When Pt₅P₅HS₅Cl₂ (Cc, #9) is calculated with r2SCAN meta-GGA, the shear elastic modulus is 24 GPa and the tensile modulus is 59 GPa.

When ZnSb₂O₆ (P4₂/mnm, #136) (temperature: 300) is calculated with HSE06 hybrid DFT, the largest principal value of the lattice thermal conductivity tensor at 300 K (HSE06, phonon BTE) is 20.11 W/(m·K), the direction-averaged LTC in the isotopically pure limit at 300 K (phonon BTE at the HSE06 level) is 20.46 W/(m·K), the four-phonon scattering fraction for heat-carrying phonons at 300 K (BTE, HSE06) is 5.4 %, the thermal-conductivity-weighted median phonon mean free path at 300 K from HSE06 BTE calculations is 72.2 nm, the a-axis lattice thermal conductivity at 300 K (BTE, HSE06) is 19.80 W/(m·K) and the HSE06 phonon thermal conductivity in the b direction at 300 K from Boltzmann transport theory is 19.80 W/(m·K).

When IrLa₆O₁₂ (R3̄, #148) is calculated with r2SCAN meta-GGA, the density is 6.64 g/cm³, the formation energy ΔEcp relative to the most competing phases is -12 meV/atom and the crystal binding energy relative to isolated atoms is 6.54 eV atom⁻¹.

When arsenolite (As4O6) (Fd-3m) is calculated with HSE06 hybrid DFT, the smallest HSE06 direct gap between the first and second conduction bands near the band edge (up to 5 eV) is 0.00 eV.

We ran r2SCAN meta-GGA on Al₂RuTiSi₂ (F222, #22) (remark: the magnetic order is undecided) and found that its net magnetic moment μ is 0.10 μ_B/atom.

We ran r2SCAN meta-GGA on Ta5AlGe2 (I4/mcm) and found that its transport spin polarisation Pt (negative for minority spin) is 0.00 %, its lowest plasma frequency ωp along any direction is 2.30 eV, its maximum plasma frequency over all directions is 2.51 eV, its ρλ figure of merit is 41.3 10⁻¹⁶ Ω m², its resistivity–mean free path product along the most favorable axis is 38.7 10⁻¹⁶ Ω m² and its product of bulk resistivity and mean free path along the least favourable axis is 42.7 10⁻¹⁶ Ω m².

When NbBiNa₂O₆ (P2₁/c, #14) is calculated with HSE06 hybrid DFT, the calculated minimum direct band gap is 2.71 eV and the density is 6.06 g/cm³.

We ran r2SCAN meta-GGA on the (111) surface plane of FeMo₈Ta (P4/m, #83) and found that its surface energy is 3.23 J m⁻².

When Be₂Zn₃S₅ (I4̄m2, #119) (bands: hse06, direction: fastest, kelvin: 300, field: 100, length: 50) is calculated with ensemble Monte Carlo (on r²SCAN's valleys corrected by HSE06), the electron mobility parallel to the electric field (Monte Carlo) is 210 cm²/(V s).

When Nb₃O₅F₄ (C2/m, #12) is calculated with r²SCAN+rVV10, the net magnetic moment μ is 0.00 μ_B/atom.

When V3C2P (P63/mmc) is calculated with r2SCAN meta-GGA, the net magnetic moment μ is 0.00 μ_B/atom.

We ran r²SCAN+rVV10 on Pb3CdTe4 (Pm-3m) and found that its density is 7.94 g/cm³, its formation energy ΔEcp relative to the most competing phases is 57 meV/atom, its crystal binding energy relative to isolated atoms is 3.02 eV atom⁻¹ and its density of states at the Fermi energy is 0.07 per eV per atom.

We ran r2SCAN meta-GGA on CaCoGe (P4/nmm) and found that its ΔHf is -0.43 eV atom⁻¹.

When Mn₄ZnN₅ (I4/m, #87) is calculated with PBEsol, harmonic, the PBEsol frequency of the lowest zone-center optical mode (imaginary given as negative) is 98 1/cm, the ω_max(Γ) (PBEsol, no NAC) is 569 1/cm, the lowest phonon frequency at cell-doubling q-points (PBEsol, negative if imaginary) is 63 1/cm, the GGA-PBEsol frequency of the leading phonon instability (negative, 0 if absent) is 0 1/cm, the PBEsol highest phonon frequency ω_max is 603 1/cm and the centroid of the PBEsol phonon density of states is 304 1/cm.

When the (100) surface plane of In₂Ag₃TlS₆ (C222, #21) is calculated with r²SCAN+rVV10 (remark: perhaps lowered by a distortion), the surface energy is 0.54 J m⁻².

We ran r2SCAN meta-GGA on AlRb₅O₄ (Pca2₁, #29) and found that its r2SCAN-BTE phonon thermal conductivity at 300 K, maximised over all directions is 0.70 W/(m·K).

We ran HSE06 hybrid DFT on Na2BaS4 (I4/mcm) and found that its calculated bandgap is 2.51 eV.

When AlGa₃Cu₃ (P3̄m1, #164) is calculated with r2SCAN meta-GGA, the density is 6.71 g/cm³, the formation energy ΔEcp relative to the most competing phases is 28 meV/atom, the crystal binding energy relative to isolated atoms is 3.52 eV atom⁻¹ and the density of states at the Fermi energy is 0.27 per eV per atom.

As measured, In2HgTe4 (I-4) has a volume of 33.81 Å³/atom (diffraction). When In₂HgTe₄ (P4̄2m, #111) is calculated with r²SCAN+rVV10, the volume is 35.2 Å^3/atom.

We ran r2SCAN meta-GGA on the (201) surface plane of Cu₂Ni₂FeGd (Cmmm, #65) and found that its surface energy is 1.78 J m⁻².

When GaSi₂PO₂N₄ (P2₁, #4) is calculated with HISS, the band gap calculated with HISS is 7.03 eV and the calculated difference between the lowest direct and fundamental band gaps (E_dir − Eg) in HISS is 0.02 eV.

When Al2Si2O7 (P21/c) is calculated with HSE06 hybrid DFT, the calculated bandgap is 7.08 eV.

When Sc₂CuKTe₄ (Cmcm, #63) is calculated with HSE06 hybrid DFT, the net magnetic moment μ is 0.00 μ_B/atom.

When the (101̄1) surface plane of PdBaO₃ (P6₃/mmc, #194) is calculated with r²SCAN+rVV10 (remark: perhaps lowered by a distortion), the surface energy is 1.15 J m⁻².